DFT results

| crystal | space group | system | method | remark | result | lab value |
|---|---|---|---|---|---|---|
| SrPdRuGe₂ | F222, #22 | - | DFT-PBEsol | - | lattice constant a 5.907 Å; unit cell dimension b 5.908 Å; c-axis lattice parameter 10.80 Å; density 7.763 g/cm^3; average nearest-neighbor distance 2.623 Å; average nearest-neighbor distance around Ru (CN = 4) 2.463 Å | - |
| PbSi₃CGe₃ | R3m, #160 | - | DFT-r2SCAN | without LO-TO splitting | highest Γ-point phonon frequency 738 cm^-1 | - |
| Ga5Sc3N8 | P3m1 | - | DFT-HSE06 | - | calculated smallest direct gap 3.397 eV | - |
| Ti₄AlSiC₂ | P-6m2, #187 | - | MACE-MPA-0 (machine-learned potential) | - | mean atomic volume 13 Å³ per atom | - |
| Nb₂Mo₄RuPt | Pmmm, #47 | - | DFT-HSE06 | - | density of states within about 0.2 eV of the Fermi energy 0.847 states/eV per atom | - |
| KAsF₄ | C2, #5 | (001) in-plane biaxial strain of -0.75% | PET-MAD-S 1.6 (machine-learned potential) | - | mean atomic volume 17 Å³ per atom | - |
| ZrAlZn | I4mm, #107 | - | DFT-HSE06 | - | C13 76.76 GPa; C33 135.9 GPa; C44 86.15 GPa; Voigt-Reuss-Hill Poisson ratio ν_VRH 0.325; polycrystalline longitudinal sound velocity 5.147 km/s; aggregate shear-wave velocity VS 2.623 km/s | - |
| CsKPdC₂ | P3m1, #156 | - | DFT (LDA) | without LO-TO splitting | highest Γ-point phonon frequency 1863 cm^-1 | - |
| In₃GaAlN₅ | R3m, #160 | (10-10) in-plane biaxial strain of -3% | DFT-PBEsol | without LO-TO splitting | highest Γ-point phonon frequency 796 cm^-1 | - |
| CsZn4BiAs2 | P4/mmm | at 2 GPa | DFT (LDA) | - | lowest Γ-point phonon frequency excluding acoustic modes (imaginary reported as negative) -45.75 cm^-1 | - |
| IrCd₂ | Fm-3m, #225 | - | r2SCAN+rVV10 | - | mean atomic volume 21 Å³ per atom | - |
| Cu₂CdSiS₂Se₂ | Fmm2, #42 | under 1 GPa | DFT (LDA) | - | mean atomic volume 19 Å³ per atom | - |
| CdGa₂O₄ spinel | - | - | rev-vdW-DF2 | - | calculated bandgap energy 1.5 eV | band gap = 3.5 eV (powder, diffuse reflectance) |
| Ca4TeSF4 | C2/m | - | DFT-r2SCAN | - | formation energy -3.3 eV/atom | - |
| CsAcF₄ | P4/mmm, #123 | - | DFT-PBEsol | without LO-TO splitting | highest Γ-point phonon frequency 349 cm^-1 | - |
| SrCaSc₄O₈ | F-43m, #216 | - | r2SCAN+D3(BJ) | - | electron effective mass 0.88 m_e | - |